{"formula": "half-Heusler TiNiGe", "case": "12 GPa", "xc": "AM05", "average volume per atom [Å³ per atom]": 13.6}
{"formula": "InScN2", "sg": "P-4m2", "xc": "PW91+SOC", "hole effective mass (harmonic mean over directions) [mₑ]": 1.131}
{"formula": "Ag2InGa", "sg": "P4/mmm", "xc": "r2SCAN", "E_form [eV atom⁻¹]": 0.05}
{"formula": "hexagonal ZnTe", "sg": "P6_3mc", "case": "(0001)-plane biaxial strain: -3.6%", "xc": "PBEsol", "energy relative to the unstrained structure [meV atom⁻¹]": 26.33, "avg. in-plane stress (+ = tension) [GPa]": -4.286}
{"formula": "rock salt SrO", "sg": "Fm-3m", "xc": "PBEsol+D3", "hole effective mass (harmonic mean over directions) [mₑ]": 0.794}
{"formula": "TiHfCN", "sg": "P3m1", "xc": "r2SCAN", "cell parameter a [Å]": 3.091, "lattice constant c [Å]": 5.324, "density [g/cc]": 9.514, "mean distance to the closest neighbouring atom [Å]": 2.203}
{"formula": "TaNbC2", "sg": "P-4m2", "xc": "PBE", "lowest zone-center optical phonon frequency (negative if imaginary) [1/cm]": 130.0}
{"formula": "fluorite-type LuH2", "sg": "Fm-3m", "observed": "volume = 10.62 Å³/atom (diffraction)", "xc": "PET-OMAD-S (machine-learned potential)", "average volume per atom [Å³ per atom]": 10.2}
{"formula": "Hf2ZrNbN4", "sg": "I-4m2", "xc": "SevenNet-l3i5 (machine-learned potential)", "lowest zone-center optical phonon frequency (negative if imaginary) [1/cm]": 104.1}
{"formula": "NbW3", "sg": "Pm-3m", "xc": "PET-MAD-S 1.6 (machine-learned potential)", "remark": "doubtful: the cell is unstable against strain in DFT", "C11 [GPa]": 78.94, "C12 [GPa]": 281.5, "C44 [GPa]": -54.57}
{"formula": "hexagonal PdTe", "case": "under uniaxial strain of -3.6% in the [0001] direction, other dimensions fixed", "xc": "PBEsol", "mean distance to the closest neighbouring atom [Å]": 2.731, "minimum distance from Te to its nearest neighbors [Å]": 2.756, "distance from tellurium to the furthest atom in its first coordination sphere [Å]": 2.756}
{"formula": "hieratite (K2SiF6)", "observed": "optical gap = 9.6 eV (powder, 7.3 K, exciton peak in synchrotron VUV luminescence excitation spectrum)", "xc": "PBEsol", "theoretical band gap E_g [eV]": 7.46}
{"formula": "ZrSiC2", "sg": "P3m1", "xc": "LDA", "average volume per atom [Å³ per atom]": 12.8}
{"formula": "TiSb2", "sg": "I4/mcm", "case": "biaxially strained by +1.5% in the (001) plane, cell otherwise fixed", "xc": "PET-OMat-S (machine-learned potential)", "energy relative to the unstrained structure [meV atom⁻¹]": 5.487, "avg. in-plane stress (+ = tension) [GPa]": 2.553}
{"formula": "minrecordite (CaZnC2O6)", "xc": "PBE0@PBE", "theoretical band gap E_g [eV]": 7.02}
{"formula": "L1₁-ordered PtCu", "xc": "r2SCAN+rVV10", "near-Fermi-level density of states (DOS, window half-width ≈ 0.2 eV) [states/eV per atom]": 0.391, "average electron speed at the Fermi level [10⁵ m/s]": 7.983}
{"formula": "L12 TaIr3", "sg": "Pm-3m", "observed": "volume = 14.70 Å³/atom (diffraction)", "xc": "PET-OMAD-S (machine-learned potential)", "average volume per atom [Å³ per atom]": 14.6}
{"formula": "rosiaite-type PbSb2O6", "case": "(0001)-plane biaxial strain: +1%", "xc": "PBEsol", "lowest zone-center optical phonon frequency (negative if imaginary) [1/cm]": 73.70, "Tr(κ_L)/3 at 300 K [W m-1 K-1]": 5.023, "in-plane (⊥ c) lattice thermal conductivity at 300 K [W m-1 K-1]": 6.451, "lattice contribution to the c-axis thermal conductivity at 300 K [W m-1 K-1]": 2.168, "κ_l,avg (300 K, no isotope scattering) [W m-1 K-1]": 5.047}
{"formula": "AlB2N2P", "sg": "P3m1", "xc": "PBEsol", "lowest zone-center optical phonon frequency (negative if imaginary) [1/cm]": 162.1}
{"formula": "L12 LaPd3", "sg": "Pm-3m", "case": "-3.6% biaxial strain in the (001) plane", "xc": "r2SCAN", "near-Fermi-level density of states (DOS, window half-width ≈ 0.2 eV) [states/eV per atom]": 0.229, "average electron speed at the Fermi level [10⁵ m/s]": 7.840, "directionally averaged bare plasma frequency [eV]": 4.680, "Drude ħω_p (ab-plane component) [eV]": 4.618, "intraband plasma energy for polarisation parallel to the c axis [eV]": 4.801, "product of resistivity and electron mean free path, averaged over directions [10⁻¹⁶ Ω m²]": 18.62}
{"formula": "ZnSiN2", "sg": "R-3m", "xc": "PET-OMAD-S (machine-learned potential)", "remark": "without LO-TO splitting", "maximum zone-center phonon frequency (no LO-TO splitting) [1/cm]": 733}
{"formula": "antifluorite Li2O", "case": "3 GPa", "observed": "Li2O (Fm-3m) at ambient pressure: volume = 8.23 Å³/atom (diffraction)", "xc": "PET-MAD-S 1.6 (machine-learned potential)", "average volume per atom [Å³ per atom]": 7.7}
{"formula": "CaMoO4", "sg": "I4_1/amd", "case": "using the CaCrO4 cell parameters", "xc": "PBEsol", "remark": "doubtful", "hole effective mass (harmonic mean over directions) [mₑ]": 2.494}
{"formula": "Heusler ScCu2In", "sg": "Fm-3m", "observed": "volume = 16.09 Å³/atom (diffraction)", "xc": "PBEsol", "average volume per atom [Å³ per atom]": 15.6}
{"formula": "Al3PAs2", "sg": "I-4m2", "case": "on the lattice of Al3PSb2", "xc": "PBEsol", "mean distance to the closest neighbouring atom [Å]": 2.559, "mean distance d_avg of the 4 nearest atoms from the As site [Å]": 2.588}
{"formula": "KF", "sg": "Fm-3m", "observed": "band gap = 10.9 eV (rocksalt, 80 K, direct, Γ15(3/2)-Γ1 interband threshold, optical absorption)", "xc": "LDA", "theoretical band gap E_g [eV]": 6.32}
{"formula": "Ta2CuAl", "sg": "P4/mmm", "xc": "PBEsol", "basal-plane resistivity scaling figure of merit (ρ_0λ) [10⁻¹⁶ Ω m²]": 8.144, "VRH Poisson's ratio": 0.325, "polycrystalline P-wave velocity [km s⁻¹]": 4.747, "S-wave velocity of the polycrystalline material [km s⁻¹]": 2.417, "Debye temperature from elastic constants [K]": 323.7}
{"formula": "B1 TaC", "observed": "plasma energy = 7.9 eV (fit to optical phase data)", "xc": "r2SCAN", "near-Fermi-level density of states (DOS, window half-width ≈ 0.2 eV) [states/eV per atom]": 0.304, "average electron speed at the Fermi level [10⁵ m/s]": 9.963, "directionally averaged bare plasma frequency [eV]": 8.437, "product of resistivity and electron mean free path, averaged over directions [10⁻¹⁶ Ω m²]": 7.005}
{"formula": "InBAs2", "sg": "R3m", "case": "on the lattice of GaBAs2", "xc": "PBE", "near-Fermi-level density of states (DOS, window half-width ≈ 0.2 eV) [states/eV per atom]": 0.113}
{"formula": "In2AlP2Sb", "sg": "I-4m2", "xc": "PBEsol", "theoretical minimum direct band gap [eV]": 0.386}
{"formula": "rock salt ZrC", "sg": "Fm-3m", "case": "(001)-plane biaxial strain: +3%", "observed": "unstrained ZrC (Fm-3m): zone-centre TO phonon = 13 THz (zone-centre optical mode, TO and LO not distinguished)", "xc": "PET-OMAD-S (machine-learned potential)", "remark": "without LO-TO splitting", "maximum zone-center phonon frequency (no LO-TO splitting) [1/cm]": 453}
{"formula": "AuGa2", "sg": "Fm-3m", "case": "uniaxial strain ∥ [001]: -2.4%", "observed": "unstrained AuGa2 (Fm-3m): resistivity = 13 μΩ cm (295 K, quoted from Jan et al.), resistivity = 12.9 μΩ cm (293 K, quoted from Jan and Pearson); unstrained AuGa2 (fluorite, Fm-3m): electron–phonon coupling constant = 0.442 (single crystal, by McMillan's formula, from measured Tc, assuming mu* = 0.1)", "xc": "PBEsol", "lowest zone-center optical phonon frequency (negative if imaginary) [1/cm]": 139.3, "e-ph resistivity at 300 K (I ∥ ab) [μΩ-cm]": 9.168, "c-axis resistivity due to electron-phonon scattering at 300 K [μΩ-cm]": 10.06, "λ": 0.512, "electronic mean free path at T = 300 K [nm]": 11.59}